* ZrSn2S3Se3, two-dimensional (2D) nanosheet, fixed TiSn2S3Se3 cell: PBE reciprocal of the direction-averaged inverse hole effective mass 0.208 m_e
* cobalt metal (Im-3m): rSCAN average DOS within approximately ±0.2 eV of the Fermi level 0.915 states/eV per atom, average electron speed at the Fermi level 5.110 10⁵ m/s, spin polarization near the Fermi level -72.13 %, maximum spin magnetic moment on a single atom 2.030 μ_B [measured: Co (Im-3m): ordered moment 1.7 μB (film, for Co)]